First-principles data

Formula	Symmetry	Case	Functional	Remark	Result	experiment
Sr3Al2SnGe	Imm2	-	SevenNet-0 (machine-learned potential)	without LO-TO splitting	highest zone-center phonon 335 cm⁻¹	-
Ba2LaTaO6	R-3	Bi substituting for Ba, 1 in 6	mBEEF	doubtful: it includes the strain energy of another functional's geometry	substitution energy 6.35 eV	-
PdPtTiMg	#216	neutral V_Pt, 32-atom cell, from the pure elements	r²SCAN+rVV10+SOC	doubtful: it includes the strain energy of another functional's geometry	formation energy 2.66 eV	-
ZrPt2Si2	P4/nmm	-	DFT (PBEsol)	without LO-TO splitting	highest zone-center phonon 459 cm⁻¹	-
SnAl2MgO6	#146	-	OFR2	-	volume 9.7 Å³ per atom	-
MgZn3S4	Pmm2	-	r2SCAN meta-GGA	-	calculated widest gap near the Fermi level 2.962 eV; calculated gap between filled and empty levels 2.962 eV	Zn0.75Mg0.25S (alloy, P63mc): band gap 3.95 eV (film, 300 K, optical transmission)
CrB-type SrGe	#63	(001) surface plane, 10.3 Å film	DFT (PBEsol)	-	density of states within about 0.2 eV of the Fermi level 0.424 states/eV per atom	-
AlB2P3	Pmm2	neutral B vacancy (site 3 of 3), 48-atom cell	r2SCAN meta-GGA	-	mean outward shift of the defect site's first shell of neighbours -0.045 Å; largest shift of a host atom 0.195 Å	-
ordered W0.75Mo0.25	#129	(100) surface plane, 4.7 Å film	SevenNet-l3i5 (machine-learned potential)	-	surface energy 4.68 J/m²	-
TiZr2N2	#12	(100) surface plane, 9.2 Å film	DFT-LDA	-	work function 3.17 eV	-
Sn2Rh	#140	Nb_Rh, 1 in 8	MS1	-	density of states within about 0.4 eV of the Fermi level 0.402 states/eV per atom	-
PbZnSe2	P63mc	-	vdW-DF2	doubtful: it includes the strain energy of another functional's geometry	formation energy -0.55 eV per atom	-
Co11Si5	#221	-	DFT (PBEsol)	-	formation energy -0.38 eV per atom	-
ScGe2	Cmcm	(001) surface, 5.7 Å film	HSE06 hybrid DFT	-	work function 3.87 eV	-
ordered Zr0.2Ti0.8	#87	(100) surface plane, 13.1 Å film	HSEsol	-	calculated band gap 0.00 eV	-
Al5Pt4Rh	#83	(101) surface plane, 5.6 Å film	HSE06 hybrid DFT	-	work function 4.51 eV	-
SrMg11Ni	P-1	-	DFT-LDA	-	density of states within about 0.4 eV of the Fermi level 0.520 states/eV per atom	-
TlFeBr3	Pnma	(010) surface, 3.8 Å film	HSE06 hybrid DFT	-	largest spin moment on one atom 3.565 μB	-
Ti8Si2C3N	#8	-	r2SCAN meta-GGA	-	mean distance from N to its 6 nearest neighbours 2.128 Å; mean distance from C to its 6 nearest neighbours 2.142 Å	-
ReSrF6	#225	(001) surface plane, 13.0 Å film	DFT-LDA	-	largest spin moment on one atom 2.173 μB	-
ReMoS3Se	#10	ultrathin sheet, 1 layer	HSE06+D3(BJ)	doubtful: it includes the strain energy of another functional's geometry	formation energy -0.53 eV per atom	-
VTi2WC4	#160	-	DFT (PBEsol)	-	formation energy -0.60 eV per atom	-
Ca2NBr	#166	neutral V_Ca, 28-atom cell, from the pure elements	PBEsol+D3(BJ)	doubtful: it includes the strain energy of another functional's geometry	formation energy 5.74 eV	-
YSc3Al3N7	Cm	-	r2SCAN meta-GGA	-	lattice constant a 10.26 Å; lattice constant b 3.084 Å; lattice constant c 9.502 Å	-